Calculated properties

WC run on Hg5SSe4 in R3m, (11-20) slab, film thickness 8.6 Å finished: electron affinity = 4.76 eV
PBE+D3(BJ) run on Al2InGaTeSe3 in Cm, 2D form, layer count 1 finished: cleaving energy = 0.29 J m-2
rev-vdW-DF2 run on Mg3I5Cl in P31m (remark: doubtful) finished: mh* (harmonic average over directions) = 0.671 m₀
GGA-PBEsol run on lithium magnesium nitride (LiMgN) in P42/mmc finished: cell volume per atom = 10.3 Å3/atom
GGA-PBEsol run on Hg4TeS3 in P-43m finished: highest Γ-point phonon frequency of the simulation cell = 246.6 cm-1, mixing enthalpy with respect to F-43m HgTe and F-43m HgS = 24.06 meV/atom
GGA-PBEsol run on Sn2Pt2S4TeSe3, 2D form (remark: doubtful) finished: electron affinity = 4.80 eV
GGA-PBE run on Mn-Al compound Mn3Al in Fm-3m (remark: not the ground state; doubtful: the run may have ended in a false, metastable or unconverged electronic or spin state) finished: E_f = -0.09 eV atom⁻¹
PBE+D2 run on GeSi5 in P3m1, neutral hydrogen in an interstitial position, 24-site supercell (remark: doubtful: the moment doesn't fit the electron count, so bands are partly filled on this k-mesh) finished: net μ_spin per cell = 0.599 μ_B, maximum spin magnetic moment on a single atom = 0.013 μ_B
DFT-LDA run on CuGaI3Br in Cm (remark: doubtful: it includes the strain energy of another functional's geometry) finished: E_f = -0.65 eV atom⁻¹
GGA-PBEsol run on Fe-Co-Pt compound Fe2CoPt in Cmcm, (001) slab, film thickness 8.1 Å finished: work function = 4.92 eV
PET-MAD-S 1.6 (machine-learned potential) run on NaLiSi4N6 in Cm finished: E_f = -1.28 eV atom⁻¹
GGA-PBE run on tetratantalum hafnium pentacarbide (HfTa4C5) in C2/m, phosphorus incorporated on the carbon sublattice (next to 6 Ta), substituted fraction x = 1/15 finished: mean density of states in a window of roughly ±0.4 eV centred on EF = 0.291 states/eV per atom
r²SCAN run on GaAl3P3As in R3m finished: theoretical largest eigenvalue gap in the neighborhood of the Fermi level = 1.692 eV, theoretical HOMO-LUMO gap = 1.692 eV
HSE run on ScIn3Te4 (scandium indium telluride), slab model of the (100) surface, approx. thickness 8 Å, S instead of the outermost Te finished: IP = 5.90 eV
HSE run on CsRbH2 in R-3m, (11-20) surface, 10.7 Å film finished: theoretical electronic band gap = 2.84 eV
PET-OMAD-S (machine-learned potential) run on FeNiSi2 (iron nickel silicide) in P21, (001) slab, film thickness 4.5 Å finished: specific surface energy = 1.81 J m-2
PET-MAD-S 1.6 (machine-learned potential) run on 4H-germanium finished: cell volume per atom = 23.0 Å3/atom [expt.: Ge (Fd-3m): volume 22.64 Å³/atom (298 K, diffraction)]
HSE06@PBE run on SiGe5N8 in Pm, neutral silicon on the germanium site (site 5 of 5), 28-site supercell finished: theoretical largest eigenvalue gap in the neighborhood of the Fermi level = 4.117 eV, theoretical HOMO-LUMO gap = 4.117 eV
r2SCAN+rVV10 run on WMoN2 (tungsten molybdenum nitride) in P3m1, (11-20) slab, film thickness 7.3 Å finished: specific surface energy = 1.69 J m-2
r²SCAN run on matlockite-type SrFCl in P4/nmm, S substituting for Cl, 1 in 8 finished: lattice parameter along the a axis = 4.125 Å, c lattice constant = 7.047 Å, mean distance between the dopant and its 13 nearest neighbours = 3.280 Å, relative change in mean atomic volume = 0.792 %
PBE+D3(BJ) run on Si4O7N in P1, two solute atoms near each other (remark: doubtful: it includes the strain energy of another functional's geometry) finished: pair interaction energy E_int (negative values indicate attraction) = 0.000 eV
DFT-LDA run on indium(II) telluride (InTe) in P63/mmc, 2D form, layer count 2 finished: IP = 5.13 eV
r2SCAN+rVV10 run on HfPtSSe3 in Pm, 2D form, layer count 1 (remark: doubtful) finished: electron affinity = 4.85 eV
GGA-PBE run on Co-Cu-Sn compound CoCuSn in P63/mmc, (11-20) slab, film thickness 8.5 Å (remark: doubtful: it includes the strain energy of another functional's geometry) finished: specific surface energy = 0.93 J m-2